Calculations on Ca2PdGe (space group Amm2) with r²SCAN yield an electrons per atom (filled shells, Pd 4d) of 9.5, a band centre from the Fermi level (filled shells, Pd 4d) of -3.19 eV, an electrons per atom (filled shells, Ge 4s) of 1.7, a band centre from the Fermi level (filled shells, Ge 4s) of -8.38 eV, an electrons per atom (filled shells, Ge 4p) of 3.9 and a band centre from the Fermi level (filled shells, Ge 4p) of -2.04 eV. With r²SCAN, we obtain for CaMg2Ni (space group Cmcm) a width of hyperbolic range of 0.00 eV and a mean interband ε2 from 800 to 2500 nm of 31. Calculations on C12H28N2O4Pd (space group P-1) with r2SCAN+rVV10 yield a volume of 8 Å³ per atom. Experimentally, it has a volume of 9.41 Å³/atom (293 K, diffraction). Calculations on Tb(SO4)(OH) (space group P21/c) with r²SCAN yield a hole mass (at 20° from a) of 6.6 m_e, a hole mass (along b) of 7.8 m_e and a hole mass (at 20° from the normal to the ab plane) of 12 m_e.